DFT results

Formula	Space group	Case	lab value	Functional	Volume [Å³ per atom]
Pt₃S₂	R32	-	-	HISS	16.6
In6P5As	P-4m2	-	-	GFN1-xTB (tight binding)	26.8
3R-MoTe2	R3m	+3% biaxial strain in the (0001) plane	unstrained MoTe2 (P63/mmc): volume = 24.96 Å³/atom (diffraction)	r²SCAN+rVV10	26.9
Fe₂Mn₂Ni	I4mm	+0.5% [001] uniaxial strain	-	HSE06 hybrid DFT	14.2
Al3GaP2AsSb	Pmm2	-	-	HISS	22.8
CNNbTi	P4mm	-	-	r2SCAN meta-GGA	10.5
Al₃As₂InSb₂	R3m	at 1.5 gigapascals	-	revTPSS	26.9
FrKCl2	R-3m	-	-	r2SCAN meta-GGA	37.9
Ge₅S₂SnTe₄	Cm	+2% [100] uniaxial strain	-	HSE06 hybrid DFT	26.8
Al₂Ru₃W	P4/mmm	+1% (100) biaxial strain	-	HSE06 hybrid DFT	13.8
Hf3NbCN3	Pm-3m	-	-	r2SCAN meta-GGA	11.6
As₂Ba₃In₂P₂	C2	-	-	DFT (PBEsol)	30.3
AgNbTiW	Pmmm	-	-	AM05	16.3
Au₂MgSc	P4/mmm	-	-	DFT (PBEsol)	18.2
LaSn2Ge2	P-3m1	-	-	DFT-LDA	25.4
Al₄Rh₅W	P4/mmm	-	-	DFT (PBEsol)	13.4